compound, symmetry, system, experiment, theory, result
ScPb₂NbO₆, Amm2, -1% (100) biaxial strain, -, PET-OMAD-S (machine-learned potential), strain energy Es 1.577 meV per atom; average of the two in-plane principal stresses (tension taken as positive) -1.911 GPa
clinopyroxene magnesium metagermanate, C2/c, [001] axis strained uniaxially by +1.5%, "unstrained MgGeO3 (C2/c): volume 10.88 Å³/atom (293 K, diffraction)", SevenNet-l3i5+D3(BJ) (machine-learned potential), V/N 11.1 Å^3/atom
NaHgAs₃O₆, R3, -, -, HSE06@PBE, computed band gap 2.79 eV
CdHgSSe, P3m1, [112̄0] axis strained uniaxially by -1.5%, -, PBE, lowest Γ-point phonon frequency excluding acoustic modes (imaginary reported as negative) 27.65 cm^-1